r2SCAN meta-GGA gives Si$_{3}$O$_{6}$N in Cmc2$_{1}$, no. 36 a net magnetic moment μ of 0.00 μB/atom.
DFT (PBEsol) gives Be$_{2}$NaRbF$_{6}$ in P2$_{1}$, no. 4 a mass density of 2.64 g/cc.
DFT (PBE) gives CuAl2-type NiZr$_{2}$ an enthalpy of formation of -0.34 eV per atom. Experimentally, it has a formation enthalpy of -93.61 kJ/mol (298 K, direct synthesis calorimetry).
rev-vdW-DF2 gives AgDyS$_{2}$ in R-3m, no. 166 a mass density of 6.61 g/cc and a decomposition energy (negative if stable) of 46 meV/atom.
r²SCAN+U+rVV10 predicts that CrPdCl$_{6}$ in C2, no. 5 has an enthalpy of formation of -0.98 eV per atom.
r²SCAN+U predicts that CoNaPO$_{4}$ in Pnma, no. 62 has a mass density of 3.90 g/cc and a decomposition energy (negative if stable) of -21 meV/atom.
DFT (PBE) gives PbSe in R-3c, no. 167 an enthalpy of formation of -0.47 eV per atom. In experiments on PbSe (Fm-3m), the formation enthalpy is -24.6 kcal/mol (298 K).
r²SCAN+rVV10 gives K$_{3}$ON$_{3}$ in P4/mmm, no. 123 an enthalpy of formation of -0.58 eV per atom.
DFT (PBE) predicts that TaOsAs in F-43m has a calculated band gap E$_{g}$ of 0.00 eV.
vdW-DF-cx gives SnBr$_{2}$ in Pnma, no. 62 a mass density of 5.22 g/cc and a decomposition energy (negative if stable) of 7 meV/atom. Measurements on SnBr2 (Pnma) find a density of 4.923 g/cm³.
r²SCAN+rVV10 gives CoMn$_{2}$H$_{5}$Se in I4mm, no. 107 an enthalpy of formation of -0.23 eV per atom.
DFT (PBE) predicts that AlSb in Cmcm, no. 63 has a cell volume per atom of 24.1 Å³/atom. When AlSb (F-43m) is measured, the volume is 28.86 Å³/atom (diffraction).